First-principles data

AgVO$_3$ in R-3, No. 148
functional: SCAN
volume: 11.8 Å³/atom
experiment: AgVO3 (C2/c): volume 14.08 Å³/atom (diffraction)

hawleyite (CdS), strained +2.25% in shear between [110] and [001]
functional: PBEsol
effective mass of electrons: 0.11 m₀
experiment: unstrained CdS (wurtzite, P63mc): electron mass 0.21 m_e (300 K)